crystal & space group & case & method & remark & result & measured \\
\hline
Na3TlLa3YSe8 & R-3m & - & r2SCAN & - & magnetization M 0.00 Bohr magnetons per atom & - \\
NaLi7O4 & R-3m & - & r2SCAN & - & magnetization M 0.00 Bohr magnetons per atom & - \\
ZrAs & Fm-3m & - & r2SCAN & - & bulk elastic modulus 126 GPa & - \\
Ag2Te2Se & R-3m & (111) surface & r2SCAN+rVV10 & - & work function φ 4.98 eV & - \\
SrCaSeS & R3m & - & HSE06+D3 & - & magnetization M 0.00 Bohr magnetons per atom & - \\
YSi & Cmcm & - & r2SCAN & - & bulk elastic modulus 89 GPa & - \\
ScTaRe3Al & P6_3mc & - & r2SCAN & - & shear modulus 107 GPa; modulus of elasticity in tension 278 GPa & - \\
Sr4HfO6 & R-3c & - & r2SCAN & - & cell volume per atom 15.7 Å3/atom & - \\
BaAc2O4 & R-3m & - & HSE06 & - & calculated band gap 4.39 eV & - \\
SrRuO3 & Cmcm & - & r2SCAN & - & bulk elastic modulus 163 GPa & SrRuO3 (orthorhombic perovskite, Pnma): bulk modulus = 192 GPa (powder, 300 K, high-pressure XRD equation of state) \\
NaSr3AlSb2Se2 & P2/m & neutral Se vacancy & r2SCAN & - & M_tot(with vacancy) − M_tot(pristine) 0.00 μ_B & - \\
YCuS2 & P3m1 & - & r2SCAN & - & calculated band gap 1.59 eV & - \\
(100) Mg17Ga12 surface & I-43m & - & r2SCAN & perhaps lowered by a distortion & surface energy per unit area 0.63 J/m2 & - \\
(01-12) BiInF6 surface & R-3 & - & r2SCAN+rVV10 & - & ionization energy (IE) calculated with a semilocal XC functional 7.80 eV; electron affinity Eea calculated with a semilocal XC functional 3.02 eV & - \\
CaCdMn11Al7Si11O44(AsO4) & P1 & - & r2SCAN+U & the magnetic order is undecided & magnetization M 0.06 Bohr magnetons per atom & - \\
ZrPd3 & Pm-3m & - & PBEsol & - & mass density 10.90 g/cm3; energy relative to the most stable decomposition products 21 meV per atom; density of states at the Fermi level 0.23 per eV per atom & - \\